First-principles data

In experiments on LiBF4 (P3121), the volume is 12.67 Å³/atom (200 K, diffraction). DFT (r2SCAN) predicts that LiBF4 (lithium borofluoride) (I4_1/amd) has a V/N of 9.5 Å³/atom.
DFT (r2SCAN) predicts that SrHgS2 (I41/amd) has a V/N of 25.1 Å³/atom.
DFT (r2SCAN) predicts that B2Co4ScSi2Y (P4/mmm) has a V/N of 12.6 Å³/atom.
DFT (r2SCAN) predicts that BCFY4 (R-3m) has a V/N of 19.9 Å³/atom.
DFT (r2SCAN) predicts that BeCuPdPt (P4/nmm) has a V/N of 12.3 Å³/atom.
DFT (r2SCAN) predicts that Na4O8Sn3 (P4_132) has a V/N of 13.0 Å³/atom.
DFT (r2SCAN) gives Ac2CuRbS3Se (Cmcm) a V/N of 29.8 Å³/atom.
DFT (r2SCAN) gives BaCuTeF (P21/m) a V/N of 23.0 Å³/atom.
In the lab, CaCl2 (Pnnm) shows a volume of 28.09 Å³/atom (diffraction). hybrid DFT (HSE06) predicts that CaCl2 (calcium dichloride) (P4_2/mnm) has a V/N of 28.9 Å³/atom.
DFT-PBEsol predicts that BaS8Ti4 (R-3m) has a V/N of 22.9 Å³/atom.
r2SCAN+rVV10 gives CaNRb (P4/nmm) a V/N of 21.6 Å³/atom.
r2SCAN+rVV10 predicts that H4I2NNa (P-42m) has a V/N of 17.8 Å³/atom.
DFT (r2SCAN) predicts that LaBiAl2O6 (R3) has a V/N of 10.9 Å³/atom.
DFT (r2SCAN) gives DyTl2In2 (Cmmm) a V/N of 26.1 Å³/atom.
r2SCAN+U gives pyrochlore Mn2O7Tl2 a V/N of 11.1 Å³/atom.
r2SCAN+rVV10 predicts that HSrZn (Pnma) has a V/N of 20.4 Å³/atom.
DFT-PBEsol gives Al2CaPd2 (P4/nmm) a V/N of 18.6 Å³/atom.
DFT (r2SCAN) gives CoMgSb (F-43m) a V/N of 18.3 Å³/atom.
DFT (r2SCAN) predicts that Zn2GaSbN4 (I-4) has a V/N of 12.5 Å³/atom.
DFT (r2SCAN) predicts that CaZn (Pm-3m) has a V/N of 24.4 Å³/atom.
DFT (r2SCAN) gives K5Pd2As2 (Cmcm) a V/N of 29.8 Å³/atom.
DFT (r2SCAN) predicts that OTaTi2 (R-3m) has a V/N of 13.8 Å³/atom.
DFT (r2SCAN) predicts that AlAuZr (Pnma) has a V/N of 18.5 Å³/atom.
r2SCAN+rVV10 gives Nb2Sb3Sn (Fmm2) a V/N of 21.9 Å³/atom.
r2SCAN+rVV10 gives C2KNi (P4/mmm) a V/N of 21.8 Å³/atom.
r2SCAN+rVV10 predicts that K2Zn(SeO3)2 (R-3m) has a V/N of 14.6 Å³/atom.
DFT (r2SCAN) predicts that ReScSi (P-62m) has a V/N of 15.8 Å³/atom.
DFT (r2SCAN) predicts that F4MgNa2 (I4/mmm) has a V/N of 12.5 Å³/atom.
DFT (r2SCAN) predicts that Cu3GaS4 (I-42m) has a V/N of 18.0 Å³/atom.
DFT-PBEsol gives LuPb (Cmcm) a V/N of 26.7 Å³/atom.
r2SCAN+rVV10 gives MgAl2GeAs4 (I-42m) a V/N of 23.5 Å³/atom.
When FeS2 (Pnnm) is measured, the volume is 13.61 Å³/atom (diffraction). DFT (r2SCAN) predicts that orthorhombic ferrous disulfide has a V/N of 13.5 Å³/atom.